According to r²SCAN+U, Sr2MnWO6 [P21/c] has a bulk modulus of 139 GPa.

According to DFT (r2SCAN), hexagonal BaTaS3 [P63/mmc] has a volume of 23.7 Å³ per atom. Experiment gives BaTaS3 (P63/mmc) a volume of 23.31 Å³/atom (diffraction).

According to r²SCAN+U, rhombohedral CuFeO2 has a volume of 11.5 Å³ per atom. Measurements on it find a volume of 11.41 Å³/atom (diffraction).

According to hybrid DFT (HSE06), monoclinic CdZn2Te3 [Cc] has a calculated band gap of 2.00 eV.

At the r²SCAN+rVV10 level, ZnN4H8Cl2 [C2/m] shows a bulk modulus of 33 GPa.

At the DFT (r2SCAN) level, CsAgO [I4/mmm] (remark: without LO-TO splitting) shows a top optical phonon of 495 cm⁻¹.

At the full matrix elements in PBEsol, on HSE06's bands level, monoclinic InAlTe3 [Cc] shows an electron mobility from full matrix elements of 180 cm²/(V s) and a hole mobility from full matrix elements of 42 cm²/(V s).

According to hybrid DFT (HSE06), monoclinic Ba2LaTaO6 [C2/m] has a volume of 16.1 Å³ per atom.

According to DFT (r2SCAN), hexagonal BaAlGe [P-6m2] has an energy of formation of -0.57 eV per atom.

According to DFT (r2SCAN), orthorhombic Rb2CdO2 [Pbcn] has a density of 4.94 g/cm³, an energy above competing phases of -23 meV/atom and a cohesive energy of 2.90 eV/atom.

According to DFT (r2SCAN), orthorhombic NbWNi6 [Pmm2] has a bulk modulus of 251 GPa.

At the Meep, on r²SCAN level, cubic Fe3Co4Ge [Im-3m] shows a contrast of the mask's dense lines of 94.9 % and a mask's difference in best focus between two pitches of 6.8 nm.

According to r²SCAN's bands fitted to HSE06's (with spin-orbit coupling), orthorhombic Y2BeO4 [Pnma] has a band gap of the bands used, in HSE06 with spin-orbit coupling of 5.76 eV.

At the Boltzmann equation in r²SCAN level, stannite CuZn2InSe4 shows a share of the lattice thermal conductivity that is tunnelling between modes at 300 K by the Boltzmann equation in r2SCAN of 1.75 %, a ratio of the best direction's lattice thermal conductivity to the worst's at 300 K by the Boltzmann equation in r2SCAN of 1.01, a lattice thermal conductivity in its worst direction at 300 K by the Boltzmann equation in r2SCAN of 8.23 W/(m K), a mean width of the phonons, as a share of their frequency, at 300 K by the Boltzmann equation in r2SCAN of 1.83 % and a mean lattice thermal conductivity in r2SCAN at 300 K of 8.2 W/(m K).

At the DFT (r2SCAN) level, tetragonal Fe3AlSi2 [P4/mmm] shows a density of 6.60 g/cm³, an energy above competing phases of 18 meV/atom, a cohesive energy of 4.76 eV/atom and a states at Fermi level of 0.52 per eV per atom.

According to DFT (r2SCAN), Ga8O5(BO4)(BO3)3 [Cm] (temperature: 300, grain: 1) has a lattice thermal conductivity along c at 300 K by the Boltzmann equation in r2SCAN of 4.37 W/(m K).

According to a learned potential, harmonic, on a structure that the potential relaxed and DFT didn't, LiNbO3-type ZnSnO3 [R3c] has a lowest optical phonon at Γ (negative if imaginary) by a learned potential of 122 cm⁻¹, a highest phonon at Γ without the LO shift by a learned potential of 734 cm⁻¹, a lowest phonon among the waves that double the cell (negative if imaginary) by a learned potential of 92 cm⁻¹, a most imaginary phonon (negative, or 0 if there is none) by a learned potential of 0 cm⁻¹, a top of the phonon spectrum by a learned potential of 764 cm⁻¹ and a mean phonon frequency by a learned potential of 360 cm⁻¹.

At the r²SCAN+rVV10, from the Fermi surface level, rhombohedral LiSr4In3 [R-3m] shows a mean plasma frequency of 3.28 eV.

At the hybrid DFT (HSE06) level, cubic HfOS [P213] shows a complexity factor of the electrons in HSE06 of 3.3, an electron mass in HSE06, in the lightest direction of 1.23 mₑ, an electron mass in HSE06, in the heaviest direction of 1.23 mₑ, a least vertical distance from the electrons' band to the next, near its edge, in HSE06 of 0.04 eV, an assured complexity factor of the electrons in HSE06 of 3.3 and an assured density-of-states mass of the electrons in HSE06 of 2.75 mₑ.

According to DFT (r2SCAN), a (100) slab of tetragonal BaCaTe4 [P4/nbm] has a surface energy of 0.41 J/m².

According to DFT (r2SCAN), chalcopyrite AgAlS2 has a lattice thermal conductivity along a at 300 K by the Boltzmann equation in r2SCAN of 1.14 W/(m K), a lattice thermal conductivity along b at 300 K by the Boltzmann equation in r2SCAN of 1.14 W/(m K), a lattice thermal conductivity along c at 300 K by the Boltzmann equation in r2SCAN of 1.08 W/(m K), a free path beyond which half of the heat is carried at 300 K by the Boltzmann equation in r2SCAN of 5.2 nm, a mean lattice thermal conductivity with one isotope of each element at 300 K by the Boltzmann equation in r2SCAN of 1.12 W/(m K) and a share of the heat-carrying phonons' scattering that is by four-phonon collisions at 300 K by the Boltzmann equation in r2SCAN of 30.9 %.

At the DFT (r2SCAN) level, a (10-14) slab of rhombohedral SrBiFeTiO6 [R3] shows a surface energy of 1.11 J/m².

According to r²SCAN+rVV10, tetragonal CuCd2InSe4 [I-42m] has an energy of formation of -0.62 eV per atom.

According to r²SCAN, with independent particles, vysotskite (PdS) [P42/m] (gap: own, wavelength: 365, period: 100, width: 30, height: 150) has a film's refractive index n at 365 nm of 2.49 and a film's extinction coefficient k at 365 nm of 2.43.